Calculated properties

SiAs4S7 [P-3m1] by HSE06+D3 => theoretical band gap E_g 0.5 eV
WHgN2 [P63/mmc] by hybrid DFT (HSE06) => theoretical band gap E_g 0.0 eV
α-B2O3 [P3121] by TASK => theoretical band gap E_g 8.8 eV [observed: band gap = 9.0 eV (α, hexagonal)]
Cu2AgPSe4 [I-42m] by DFT (r2SCAN) => theoretical band gap E_g 0.5 eV
Cd2GeS4 [I-42m] by hybrid DFT (HSE06) => theoretical band gap E_g 3.0 eV
Sr2Ti3O8 [C2/m] by DD-r²SCANH with spin-orbit coupling => theoretical band gap E_g 5.4 eV
NiTe2O5 [Pnma] by r²SCAN+U => theoretical band gap E_g 3.1 eV
NaCrO5As [C2/c] by r²SCAN+U => theoretical band gap E_g 0.0 eV
Ti2La2SiO9 [C2/m] by hybrid DFT (HSE06) => theoretical band gap E_g 4.2 eV
Ba3IrC3N3 [P63/m] by DFT (r2SCAN) => theoretical band gap E_g 0.7 eV
Hg2KCl5 [P21/m] by DD-RSH-CAM with spin-orbit coupling => theoretical band gap E_g 5.1 eV
SnInY [Cmcm] by DFT (r2SCAN) => theoretical band gap E_g 0.0 eV
Rh2Mn2MgO8 [Imm2] by r²SCAN+U => theoretical band gap E_g 0.8 eV
GaDy [Cmcm] by DFT (r2SCAN) (remark: 4f levels left out) => theoretical band gap E_g 0.0 eV
CaB2C2 [I4/mcm] by GW (G₀W₀@r²SCAN) => theoretical band gap E_g 1.0 eV
Tl2SeBr6 [I4/m] by HSEsol => theoretical band gap E_g 2.4 eV
V2ScO4 [I41/amd] by r²SCAN+U => theoretical band gap E_g 0.0 eV
ordered AuTe0.5S0.5 [Cm] by hybrid DFT (HSE06) => theoretical band gap E_g 0.1 eV
MoFeLaCaO6 [Pc] by r²SCANh => theoretical band gap E_g 0.9 eV
ordered Ge0.75Si0.25O2 [P3221] by r²SCANh => theoretical band gap E_g 5.7 eV
As2SeS2 [R-3m] by HSE06+D3 => theoretical band gap E_g 1.2 eV [observed: As2SeS2 (amorphous): optical gap = 1.79 eV (298 K, glass; edge at 15% transmission, 0.178 cm thick (absorption about 8 cm-1), optical transmission)]
ordered Cd0.8Zn0.2Se [R3m] by evGW0 => theoretical band gap E_g 1.9 eV
ordered Hg0.2Cd0.8S [R3m] by hybrid DFT (HSE06) => theoretical band gap E_g 1.5 eV
Nd3SbO3 [C2/m] by hybrid DFT (HSE06) (remark: 4f levels left out) => theoretical band gap E_g 1.1 eV
Cu2WO4 [P-1] by hybrid DFT (HSE06) => theoretical band gap E_g 2.6 eV [observed: Cu2WO4 (P1): band gap = 1.97 eV (powder, diffuse reflectance)]
La2Sr2O5 [Cmcm] by hybrid DFT (HSE06) => theoretical band gap E_g 4.5 eV
MgCu2GeTe4 [I-42m] by hybrid DFT (HSE06) => theoretical band gap E_g 0.9 eV
CdMg5O6 [P-3m1] by hybrid DFT (HSE06) => theoretical band gap E_g 3.6 eV
ilmenite-type SnMgO3 by hybrid DFT (HSE06) => theoretical band gap E_g 4.6 eV [observed: SnMgO3 (phase not stated): optical gap = 3.38 eV (film, direct allowed, spray-deposited from 1:1 Mg:Sn solution, annealed at 500 C, Tauc plot)]
TiRb2Cl4F2 [C2/m] by r²SCANh => theoretical band gap E_g 3.3 eV
TmKO2 [R-3m] by DFT (r2SCAN) (remark: 4f levels left out) => theoretical band gap E_g 4.6 eV
KGe2N3 [Cmc21] by DD-r²SCANH with spin-orbit coupling => theoretical band gap E_g 4.0 eV